Computed values

With PBEsol, we obtain for a MoFeCuMg(110) slab in P4mm (film 3.7 angstroms in thickness) a surface energy per unit area of 1.61 J m⁻².
Calculations on an ordered Zr0.5Ti0.5Si(010) slab in Pmc21 (film 5.1 angstroms in thickness) with PBE (remark: doubtful: it includes the strain energy of another functional's geometry) yield a surface energy per unit area of 2.24 J m⁻².
Experiment gives Pb (Fm-3m) a work function of 4.14 eV (photoelectric). With LDA, we obtain for the (0001) surface of hcp Pb in P63/mmc (8.8 Å film) an E_vac − E_F of 4.38 eV.
Calculations on TlIn3S4 in I-42m with PBEsol yield a formation energy from the elements of -0.30 eV atom⁻¹.
With LDA, we obtain for Ga4AlP5 in R3m a calculated widest DOS gap near the Fermi level E_F of 1.393 eV and a calculated HOMO-LUMO energy gap ΔE_HL of 1.393 eV.
Calculations on neutral Fe on the Hf site (Fe_Hf) (13-fold site) in Hf6FeGa2 in P-62m (supercell size: 27 atoms) with PBEsol yield a mean density of states in a window of roughly ±0.4 eV centred on E_F of 0.979 states/eV per atom, a spin polarization ratio near the Fermi energy of -3.43 %, a cell spin magnetic moment of 1.653 Bohr magnetons and a largest atomic spin magnetic moment of 2.292 Bohr magnetons.
With WC, we obtain for C11b niobium disilicide in I4/mmm a mean density of states in a window of roughly ±0.4 eV centred on E_F of 0.343 states/eV per atom.
Calculations on an ordered Sn0.25Si0.75(100) slab in Pmma (H-capped slab of thickness 7.9 Å) with SevenNet-l3i5 (machine-learned potential) yield a γ (relative to bulk and molecular H2) of 0.278 J m⁻².
Experiment gives the (0001) surface of Ti (P63/mmc) a work function of 4.45 eV ((0001) face). Calculations on an α-titanium(0001) slab in P63/mmc (film 11.3 angstroms in thickness) with optB88-vdW yield an E_vac − E_F of 4.70 eV.
With SCAN, we obtain for the (100) surface of tetragonal SrHfO3 in I4/mcm (5.8 Å film) an ionization energy of 5.56 eV.
When Fe (Im-3m) is measured, the work function is 4.31 eV (average of many determinations). Calculations on a hcp elemental iron(10-11) slab in P63/mmc (film 7.5 angstroms in thickness) with PBE (remark: doubtful) yield an E_vac − E_F of 5.06 eV.
Calculations on the (100) surface of Ni2GeSi in P21 (13.6 Å film) with RPBE yield an E_vac − E_F of 4.32 eV.
Calculations on the (100) surface of YTaO4 in P21 (10.2 Å film) with r2SCAN yield an electron affinity χ of 3.52 eV.
As measured, Ge3N4 (Fd-3m) has a density of 6.57 g/cm³ (γ, spinel) and a = 8.213 Å (powder, X-ray diffraction). Calculations on γ-trigermanium tetranitride in Fd-3m with PBEsol yield a mass density of 6.484 g/cm^3, a mean nearest-neighbour (NN) spacing of 1.930 Å, a unit cell dimension a of 8.248 Å and a mean bond length at the Ge site for 4-fold coordination of 1.965 Å.
With WC, we obtain for Hg at the In position (Hg_In) in Ag6InSn in P4/mmm (1 out of 4) a mean density of states in a window of roughly ±0.4 eV centred on E_F of 0.306 states/eV per atom.
Calculations on a neutral Al vacancy (V_Al) (13-fold site) in CoAl3 in P4/mmm (Co-rich limit, 32-atom supercell) with WC (remark: doubtful: it includes the strain energy of another functional's geometry) yield a defect formation enthalpy ΔH_f of 1.78 eV.
Calculations on an ordered In0.25Al0.75As(010) slab in Cm (film 10.2 angstroms in thickness) with PBE yield an electron affinity χ of 4.26 eV.
With HSE06@PBE, we obtain for a free-standing 2D crystal of skippenite (Bi2Se2Te) (2-layer) an electron affinity χ of 4.59 eV.
Calculations on the (110) surface of niobium diarsenide (NbAs2) in I4/mmm (film 12.0 angstroms in thickness) with PBEsol yield a surface energy per unit area of 0.95 J m⁻².
With PBEsol, we obtain for Zn at the Al position (Zn_Al) (next to 7 Al and 7 Co) in Co7Al9 in Pm-3m (1 out of 18) a substitution energy E_sub of 0.85 eV.
Calculations on ordered AgAsS1.5TeSe0.5 in Cm with PBE+rVV10L (remark: doubtful: it includes the strain energy of another functional's geometry) yield an enthalpy of mixing ΔH_mix from the Cm end members Ag2As2S3Te3 and Ag2As2S3Se3 of -2.413 meV/atom.
With optB88-vdW, we obtain for the (11-20) surface of AuCd in R-3m (10.5 Å film) an E_vac − E_F of 4.49 eV.
With PBE, we obtain for an ordered Ge0.5Si0.5O2(001) slab in P21 (film 14.3 angstroms in thickness) a mean nearest-neighbour (NN) spacing of 1.667 Å, a z_max − z_min of the slab's atomic positions of 13.95 Å and a minimum interatomic distance of 1.634 Å.
With r2SCAN, we obtain for NiRuAl2 in P4/mmm a V/N of 12.5 Å³ per atom.